Task: estimate the DFT (PBEsol) result for GaNbO4 (Cmmm, #65) (remark: without LO-TO splitting).
Answer: highest Γ-point phonon frequency 797 cm-1

Q: What does rigid-ion Morse (force field) give for rutile SnO2 (P42/mnm) (+2% biaxial strain in the (001) plane) (remark: without LO-TO splitting)?
A: The highest Γ-point phonon frequency is 813 cm-1.
In experiments on unstrained SnO2 (rutile, P42/mnm), the highest zone-centre phonon is 779.5 cm⁻¹ (powder, 80 K, Raman spectroscopy).

Task: estimate the rigid-ion Morse (force field) result for GeO12Si2Sn3 (P2, #3) (remark: without LO-TO splitting).
Answer: highest Γ-point phonon frequency 990 cm-1

Task: estimate the Stillinger-Weber (force field) result for HgZnSe2 (R3m) (remark: without LO-TO splitting).
Answer: highest Γ-point phonon frequency 317 cm-1

Task: estimate the DFT-LDA result for Al2PAs (P3m1) (+1% biaxial strain in the (0001) plane) (remark: without LO-TO splitting).
Answer: highest Γ-point phonon frequency 459 cm-1

Task: estimate the DFT (PBEsol) result for CNNbTa (P3m1, #156) (remark: without LO-TO splitting).
Answer: highest Γ-point phonon frequency 666 cm-1

Q: What does r2SCAN meta-GGA give for a two-dimensional crystal of S2Sn (remark: without LO-TO splitting)?
A: The highest Γ-point phonon frequency is 360 cm-1.

Q: What does r2SCAN meta-GGA give for KMgP (P4/nmm, #129) (remark: without LO-TO splitting)?
A: The highest Γ-point phonon frequency is 349 cm-1.

Task: estimate the MACE-MPA-0+D3(BJ) (machine-learned potential) result for NbO6ScSr2 (Pmm2, #25) (remark: without LO-TO splitting).
Answer: highest Γ-point phonon frequency 779 cm-1

Q: What does EAM (force field) give for Co6FePt (P4/mmm, #123) (remark: without LO-TO splitting)?
A: The highest Γ-point phonon frequency is 303 cm-1.

Task: estimate the MACE-MPA-0 (machine-learned potential) result for a two-dimensional crystal of GeS (keeping the GeSe lattice) (remark: doubtful: it relaxed to a cell whose proportions differ from the given one's by over 8%; without LO-TO splitting).
Answer: highest Γ-point phonon frequency 310 cm-1

Task: estimate the DFT (PBE) result for AlO3Y (R-3c, #167) (+1.5% (0001) biaxial strain) (remark: without LO-TO splitting).
Answer: highest Γ-point phonon frequency 711 cm-1

Q: What does GFN1-xTB (tight binding) give for a two-dimensional crystal of MoSe4W (in-plane uniaxial ε = +2.25%, ⊥ shortest lattice translation, other dimensions kept constant) (remark: without LO-TO splitting)?
A: The highest Γ-point phonon frequency is 304 cm-1.

Q: What does DFT (PBEsol) give for Mg2SSe (P3m1) (+2% uniaxial strain along [0001]) (remark: without LO-TO splitting)?
A: The highest Γ-point phonon frequency is 327 cm-1.

Task: estimate the MACE-MPA-0 (machine-learned potential) result for CoMgO6Zn4 (P3m1, #156) (remark: not the ground state; without LO-TO splitting).
Answer: highest Γ-point phonon frequency 525 cm-1

Q: What does SevenNet-l3i5 (machine-learned potential) give for Pr2AuO4 (I4/mmm) (remark: without LO-TO splitting)?
A: The highest Γ-point phonon frequency is 499 cm-1.